First-principles data

| Crystal | Space group | Case | Functional | Remark | Result | expt. |
|---|---|---|---|---|---|---|
| MnAlSi | Fdd2 | - | hybrid DFT (HSE06) | without spin-orbit coupling | smallest HSE06 direct gap between the first and second conduction bands near the band edge (up to 5 eV) 0.79 eV | - |
| ordered Cd0.5Zn0.5Te0.5S0.5 | Pca2_1 | - | DFT (r2SCAN) | - | lattice thermal conductivity along the most conductive direction at 300 K (BTE, r2SCAN) 3.80 W/mK | - |
| CoMoTeO6 | P21212 | - | r2SCAN+U+rVV10 | - | highest magnetic moment on any atom 2.61 μB; μ_0M_s 0.00 T; energy of the lowest non-ferromagnetic order relative to the ferromagnetic state -12 meV per magnetic atom | ordered moment = 3.13 μB (for Co, 10 K, powder neutron diffraction) |
| Y3RuSe2 | Immm | - | DFT (r2SCAN) | - | formation energy per atom -1.39 eV per atom | - |
| RbKAs | R-3m | - | DFT (r2SCAN) | - | formation energy per atom -0.46 eV per atom | - |
| CsCdP | Cmce | - | r2SCAN+rVV10 | - | mean atomic volume 33.8 Å³/atom | - |
| KVMoO6 | Cm | - | r2SCAN+rVV10 | - | formation energy per atom -2.31 eV per atom | - |
| (001)-oriented TbInF4 surface | Cm | - | DFT (r2SCAN) | may be polar | γ_surf 1.55 J/m^2 | - |
| (10-1)-oriented Na3YSi6O15 surface | C2/m | a different cut | DFT (r2SCAN) | - | γ_surf 1.43 J/m^2 | - |
| Mg2Ti3O8 | P-1 | - | PBE0 | - | εs 22.0 | - |
| Ti5VC4 | C2/m | - | phonons alone in r2SCAN, at 300 K | - | electron λ_mfp (300 K, r2SCAN) 3.1 nm | - |
| (010)-oriented FeCo4Ni2CuB4 surface | Pm | - | DFT (r2SCAN) | - | γ_surf 2.57 J/m^2 | - |
| (010)-oriented Zr6ReOs2 surface | Cmcm | - | DFT (r2SCAN) | - | γ_surf 2.14 J/m^2 | - |
| NdOs2 | P63/mmc | - | DFT (r2SCAN) | 4f moments left out | magnetic moment 0.00 μ_B/atom | saturation moment per atom = 0.447 μB |
| CoAsTe | Pbca | (001) surface, no spin | r2SCAN+rVV10 | - | WF 4.79 eV | - |
| Ba2ZnNpO6 | Fm-3m | - | r2SCAN+U | - | formation energy per atom -2.93 eV per atom | - |
| Rb2AgVSe4 | Fddd | - | hybrid DFT (HSE06) | - | calculated direct band gap 2.09 eV; calculated band gap with SOC 1.96 eV | - |
| InAlF6 | R-3 | (2-1-16) surface | DFT (r2SCAN) | - | γ_surf 0.94 J/m^2 | - |
| Pd8Te | I4/mmm | - | DFT (r2SCAN) | - | magnetic moment 0.00 μ_B/atom | - |
| Ca2GeO4 | Pbca | (010) surface | DFT (r2SCAN) | - | γ_surf 1.03 J/m^2 | - |
| GeSiB2As4O13 | P2_1 | - | hybrid DFT (HSE06) | - | mean atomic volume 17.3 Å³/atom | - |
| Sc3ZrC3O | Pm-3m | - | anisotropic Eliashberg theory in PBEsol | - | Tc obtained by solving the anisotropic Eliashberg equations 2.7 K | - |
| K2NiO2 | Immm | temperature: 300 | Boltzmann equation in PET-MAD, on a structure that the potential relaxed and DFT didn't | - | relative coherence contribution to the lattice thermal conductivity at 300 K (BTE, machine-learned potential) 3.68 %; Γ_4ph/Γ_total of heat-carrying modes (300 K, BTE, ML potential) 18.1 %; phonon mean free path at 50% cumulative lattice thermal conductivity at 300 K (BTE, machine-learning potential) 7.5 nm; a-axis lattice thermal conductivity at 300 K (BTE, machine-learned potential) 1.73 W/mK; BTE-calculated LTC along the b axis at 300 K using a machine-learning force field (MLFF) 2.99 W/mK; MLIP-based BTE lattice thermal conductivity along c at 300 K 15.02 W/mK | - |
| Co2Ti10N5I3 | P-4m2 | - | DFT (PBEsol) | - | mean atomic volume 16.6 Å³/atom | - |
| CuCdBeGaTe4 | I-4 | - | r2SCAN+rVV10 | - | mass density 5.81 g/cm3; decomposition energy ΔEd (compound minus competing phases) 18 meV/atom; cohesion energy 3.19 eV per atom | - |
| Y2GaPb5 | P4/mmm | - | DFT (r2SCAN) | - | magnetic moment 0.00 μ_B/atom | - |
| InZrS3 | P-31m | - | r2SCAN+rVV10 | - | G 19 GPa; Young's modulus of elasticity 44 GPa | - |
| CaCo2SiO6 | C2/m | - | r2SCAN+rVV10 | - | formation energy per atom -2.31 eV per atom | - |
| MgS | P42/mnm | temperature: 300 | Boltzmann equation in r2SCAN | - | BTE-calculated mean phonon thermal conductivity κph at 300 K using the r²SCAN functional 20.83 W/mK; lowest directional κL at 300 K (r2SCAN) 18.3 W/mK; highest-to-lowest directional ratio of lattice thermal conductivity κl at 300 K obtained by solving the BTE with r2SCAN force constants 1.42; mean fractional phonon linewidth at T = 300 K from r²SCAN Boltzmann transport calculations 0.90 %; r2SCAN BTE coherent share of κ_lat at 300 K 0.77 % | - |
| K2PdTe | Cmcm | - | hybrid DFT (HSE06) | - | formation energy per atom -0.86 eV per atom | - |
| CsAgHg2As2Se6 | I-42m | temperature: 300 | Boltzmann equation in PET-MAD, on a structure that the potential relaxed and DFT didn't | - | average phonon broadening relative to mode frequency at 300 K from the BTE with a machine-learning force field 10.50 % | - |
| CsGa3Se5 | P2_1/c | - | r2SCAN+rVV10 | - | magnetic moment 0.00 μ_B/atom | - |